First-principles data

Al$_2$BNP$_2$ (space group Cm, #8) / HSE06 hybrid DFT (remark: without LO-TO splitting) / highest phonon wavenumber at q = 0 (without LO–TO splitting): 873 cm-1
Na₄H₄TeSSe₂ (space group Cm, no. 8) / HSE12s (remark: without LO-TO splitting) / highest phonon wavenumber at q = 0 (without LO–TO splitting): 2656 cm-1
Ba2Mg2As2O (space group I4/mmm) / MACE-MPA-0 (machine-learned potential) (remark: without LO-TO splitting) / highest phonon wavenumber at q = 0 (without LO–TO splitting): 290 cm-1
Ba$_3$OTe$_2$ (space group P-3m1, #164) / DFT (PBEsol) (remark: without LO-TO splitting) / highest phonon wavenumber at q = 0 (without LO–TO splitting): 237 cm-1
In$_4$AsSb$_3$ (space group R3m, #160) / DFT (PBEsol) (remark: without LO-TO splitting) / highest phonon wavenumber at q = 0 (without LO–TO splitting): 203 cm-1
YRh2NiB (space group P4/mmm), -1% uniaxial strain along [100] / r2SCAN meta-GGA (remark: without LO-TO splitting) / highest phonon wavenumber at q = 0 (without LO–TO splitting): 542 cm-1
MgAgRbCl$_4$ (space group I4mm, #107) / DFT (PBEsol) (remark: without LO-TO splitting) / highest phonon wavenumber at q = 0 (without LO–TO splitting): 365 cm-1
hexagonal CdTe, under 2 GPa / r2SCAN meta-GGA (remark: without LO-TO splitting) / highest phonon wavenumber at q = 0 (without LO–TO splitting): 155 cm-1 [lab value: CdTe (F-43m) at ambient pressure: highest zone-centre phonon 141 cm⁻¹ (Raman scattering)]
AgCN (space group R3m, #160) / PET-MAD-S 1.6+D3(BJ) (machine-learned potential) (remark: doubtful: it relaxed to a cell whose proportions differ from the given one's by over 8%; without LO-TO splitting) / highest phonon wavenumber at q = 0 (without LO–TO splitting): 2197 cm-1 [lab value: highest zone-centre phonon 2164 cm⁻¹ (powder, infrared spectroscopy)]
YScCTe (space group P-3m1) / DFT (PBEsol) (remark: without LO-TO splitting) / highest phonon wavenumber at q = 0 (without LO–TO splitting): 467 cm-1
Cd2Hg2ZnSe5 (space group Cm) / r2SCAN meta-GGA (remark: without LO-TO splitting) / highest phonon wavenumber at q = 0 (without LO–TO splitting): 206 cm-1
Ga$_2$In$_5$P$_5$As$_2$ (space group R3m, #160), +1.5% biaxial (0001) strain at constant perpendicular cell length / r2SCAN meta-GGA (remark: without LO-TO splitting) / highest phonon wavenumber at q = 0 (without LO–TO splitting): 356 cm-1
GaZn$_2$PN$_4$ (space group I-4, #82), ε$_{biax}$ = +3% in the (001) plane / DFT (PBEsol) (remark: without LO-TO splitting) / highest phonon wavenumber at q = 0 (without LO–TO splitting): 844 cm-1
SnAlY (space group P-6m2, #187), at the lattice parameters of LaAlSn / DFT (PBEsol) (remark: without LO-TO splitting) / highest phonon wavenumber at q = 0 (without LO–TO splitting): 303 cm-1
Rb$_2$TeO$_3$ (space group P321, #150), ε$_{biax}$ = -1.5% in the (0001) plane / r2SCAN meta-GGA (remark: without LO-TO splitting) / highest phonon wavenumber at q = 0 (without LO–TO splitting): 775 cm-1
ω-Fe / BLYP (remark: without LO-TO splitting) / highest phonon wavenumber at q = 0 (without LO–TO splitting): 220 cm-1